Computed values

## Y2GaTe (R-3m), in the La2GaTe lattice
hybrid DFT (HSE06) results
calculated bandgap energy: 0.00 eV

## ordered Rb0.5K0.5F (Fm-3m)
hybrid DFT (HSE06) results
calculated bandgap energy: 8.32 eV

## SrYAuS3 (Cmcm)
DFT (r2SCAN) results
calculated bandgap energy: 2.02 eV

## ordered In0.25Al0.75N (Pm), (010) in-plane biaxial strain of -1%
hybrid DFT (HSE06) results
calculated bandgap energy: 3.53 eV

## Fe7Pt (Im-3m), on the lattice of Fe7Ni
PBEsol+DMFT results
calculated bandgap energy: 0.00 eV

## Cu4ZrS4 (I-42m)
hybrid DFT (HSE06) results
calculated bandgap energy: 2.84 eV

## tetradymite-type Sb2SeTe2 (R-3m), 1 GPa
HSE12s results
calculated bandgap energy: 0.18 eV
measured: Sb2SeTe2 (R-3m) at ambient pressure: band gap = 0.34 eV (296 K, optical transmission)

## Cu3Hg2In3Te8 (P-4)
PBE0 results
calculated bandgap energy: 1.31 eV

## KBrCl2 (R-3m)
PBE0 results
calculated bandgap energy: 4.39 eV

## Ba2SrLa3Ca6 (I4mm), (110) in-plane biaxial strain of +1.5%
HISS results
calculated bandgap energy: 0.00 eV

## BaSc3Al8 (P3m1)
rev-vdW-DF2 results
calculated bandgap energy: 0.00 eV

## ordered Ga0.25Al0.75N (R-3m), -3% (0001) biaxial strain, out-of-plane dimension fixed
hybrid DFT (HSE06) results
calculated bandgap energy: 4.83 eV
measured: Ga0.25Al0.75N (alloy, wurtzite, P63mc): band gap = 5.25 eV (film, 300 K, deep-UV photoluminescence)